Calculated properties

When ordered K0.5Li0.5O4I in R-3m (external pressure of 7.5 GPa) is calculated with GGA-PBEsol, the volumetric change is -17.64 %.

When ordered VPtS0.5Se3.5 in P3m1 is calculated with MACE-MPA-0 (machine-learned potential) (remark: doubtful: it includes the strain energy of another functional's geometry), the E_f is -0.5 eV/atom.

We ran GGA-PBEsol on Mn2PdSSe2 in P3m1 and found that its E_f is -0.3 eV/atom.

When Cu3TeS3Cl in R3m is calculated with GGA-PBEsol, the length of lattice vector a is 7.278 Å, the c is 10.14 Å, the mass density is 4.819 g/cc, the average nearest-neighbor distance ⟨d_NN⟩ is 2.294 Å, the smallest first-neighbour distance of chlorine is 2.428 Å and the distance from chlorine to the furthest atom in its first coordination sphere is 2.428 Å. In the lab, Cu3TeS3Cl (R3m) shows a = 7.35, c = 10.387 Å (diffraction).